{"compound": "O6 Si2 Sn1", "space_group": "#5", "system": "at 3 GPa", "method": "WC", "volume [Å³/atom]": 12.5}
{"compound": "Ni6 Si2 Y3", "space_group": "#229", "system": "+2.4% uniaxial strain along [111]", "method": "GGA-PBE", "volume [Å³/atom]": 15.6}
{"compound": "fcc palladium", "lab value": "volume 14.71 Å³/atom (diffraction)", "method": "GFN1-xTB (tight binding)", "volume [Å³/atom]": 15.8}
{"compound": "tetragonal tungsten silicide", "space_group": "#139", "system": "-1.5% uniaxial strain along [100]", "lab value": "unstrained WSi2 (I4/mmm): volume 13.48 Å³/atom (diffraction)", "method": "GGA-PBE", "volume [Å³/atom]": 13.6}
{"compound": "Ca1 Lu2 S4", "space_group": "#227", "lab value": "Ca1 Lu2 S4 (Pnma): volume 22.62 Å³/atom (diffraction)", "method": "PET-OMAD-S+D3(BJ) (machine-learned potential)", "volume [Å³/atom]": 24.3}
{"compound": "RuCo2Cu", "space_group": "Cm", "system": "+3% biaxial strain in the (100) plane", "method": "SevenNet-0 (machine-learned potential)", "volume [Å³/atom]": 12.3}
{"compound": "AgCu2Al3", "space_group": "Fmm2", "system": "-0.8% biaxial strain in the (001) plane", "method": "r²SCAN", "volume [Å³/atom]": 14.6}
{"compound": "Co1 Na2 Ni1 O4", "space_group": "#7", "method": "PBE+U", "volume [Å³/atom]": 13.9}
{"compound": "N2 Nb1 Zr1", "space_group": "#25", "method": "PET-OMAD-S (machine-learned potential)", "volume [Å³/atom]": 11.3}
{"compound": "AlIn3Sb2Bi2", "space_group": "Fmm2", "system": "+1% uniaxial strain along [010]", "method": "MACE-MPA-0 (machine-learned potential)", "volume [Å³/atom]": 31.6}
{"compound": "Li2AgBi", "space_group": "P4/mmm", "system": "P4/mmm order with 67% unlike pairs", "lab value": "Li2AgBi (F-43m): volume 19.10 Å³/atom (diffraction)", "method": "LDA", "volume [Å³/atom]": 17.9}
{"compound": "Al1 As2 Ga1", "space_group": "#156", "system": "P3m1 order with 33% unlike pairs", "method": "MACE-MPA-0 (machine-learned potential)", "volume [Å³/atom]": 23.6}
{"compound": "As4 Co1 Mn1", "space_group": "#10", "method": "SevenNet-0 (machine-learned potential)", "volume [Å³/atom]": 15.7}
{"compound": "Co1 Ni1 Si4", "space_group": "#166", "method": "SevenNet-l3i5 (machine-learned potential)", "volume [Å³/atom]": 13.0}
{"compound": "SbNb2VO10", "space_group": "Pm", "method": "r²SCAN", "volume [Å³/atom]": 13.1}
{"compound": "SnSi4C2Ge3", "space_group": "Cm", "system": "-2% biaxial strain in the (001) plane", "method": "GFN1-xTB (tight binding)", "volume [Å³/atom]": 17.8}